DFT results

crystal & symmetry & case & method & cell volume per atom [Å³/atom] & observed \\
\hline
rhombohedral K$_5$AuSb$_2$ & R$\bar{3}$m & - & r2SCAN & 36.8 & - \\
tetragonal ScRuCo$_2$C & P4/mmm & -1% biaxial strain in the (001) plane & r2SCAN & 11.7 & - \\
tetragonal Cr$_2$Mn$_3$Al & P4/mmm & at 20 GPa & r2SCAN & 10.5 & - \\
PdSb2 & Pnnm & - & HSEsol & 22.9 & PdSb2 (Pa-3): volume 22.51 Å³/atom (diffraction) \\
orthorhombic SrCaMgPSb & Cmc2$_1$ & - & PET-OMAD-S (machine-learned potential) & 27.8 & - \\
tetragonal Al$_2$PN & P4/mmm & - & r2SCAN & 12.4 & - \\
TeS2 & P-3m1 & - & r2SCAN+D3(BJ) & 24.4 & - \\
YIr & P63/mmc & - & r2SCAN & 22.8 & YIr (Pm-3m): volume 19.65 Å³/atom (diffraction) \\
BeHgMgSe3 & Imm2 & - & PET-OMat-S (machine-learned potential) & 24.6 & - \\
tetragonal Li$_2$O & P4$_2$/mnm & - & PET-OMAD-S (machine-learned potential) & 9.3 & Li2O (Fm-3m): volume 8.22 Å³/atom (diffraction) \\
monoclinic YAgO$_2$ & P2/m & - & r2SCAN & 15.5 & - \\
CaAgLaGa & F-43m & - & OFR2 & 25.2 & - \\
hcp Ti & - & -2.4% biaxial strain in the (10-10) plane & AM05 & 16.3 & unstrained Ti (P63/mmc): volume 17.64 Å³/atom (diffraction) \\
fluorite-type BaBr$_2$ & Fm$\bar{3}$m & - & PET-OMAD-S (machine-learned potential) & 36.9 & BaBr2 (Pnma): volume 33.90 Å³/atom (diffraction) \\
Nb6V4CrFe & C2/m & - & r2SCAN & 15.2 & - \\
tetragonal HfGeSe$_4$ & I4$_1$/a & -1.2% uniaxial strain along [100] & PBEsol & 22.2 & - \\
monoclinic LiYI$_4$ & C2/m & - & rVV10 & 36.7 & - \\
tetragonal AgBS$_2$ & I$\bar{4}$2d & - & HSE06 & 16.1 & - \\
monoclinic Ba$_2$Zn & C2/m & - & r2SCAN & 43.5 & - \\
trigonal Hg$_4$Zn$_2$S$_3$Se$_3$ & P3m1 & -2.25% biaxial strain in the (0001) plane & PBEsol+U & 24.1 & - \\
NbTi2SiC4 & P3m1 & - & AM05 & 12.5 & - \\
monoclinic Sn$_5$GeSi$_4$C$_2$ & Cm & -1% biaxial strain in the (001) plane & HSEsol & 20.8 & - \\
monoclinic Ta$_2$Rh$_3$Au & Pm & - & r2SCAN+D3(BJ)-ATM & 15.5 & - \\
trigonal Ta$_2$WSiC$_4$ & P3m1 & +0.8% biaxial strain in the (0001) plane & r2SCAN & 13.0 & - \\
trigonal HfSSe & P3m1 & -2% biaxial strain in the (0001) plane & r2SCAN+D3(BJ) & 23.0 & - \\
tetragonal AuGaS$_2$ & I$\bar{4}$2d & - & PBEsol+SOC & 20.7 & - \\
trigonal GeP & P$\bar{3}$m1 & - & rev-vdW-DF2 & 20.3 & GeP (C2/m): volume 20.75 Å³/atom (90 K, diffraction) \\
tetragonal HfTiN$_2$O & I4mm & +0.8% biaxial strain in the (110) plane & PBEsol & 15.7 & - \\
orthorhombic ordered Sc$_{0.5}$Ga$_{0.5}$N & Pmm2 & - & r2SCAN & 10.4 & - \\
Ni9InSb2 & P-3m1 & - & rVV10 & 13.3 & - \\
ScTiAg & P4/nmm & - & PET-OMAD-S (machine-learned potential) & 18.6 & - \\
tetragonal SrHg$_3$Ga & I4mm & +0.75% uniaxial strain along [100] & PBEsol & 24.7 & - \\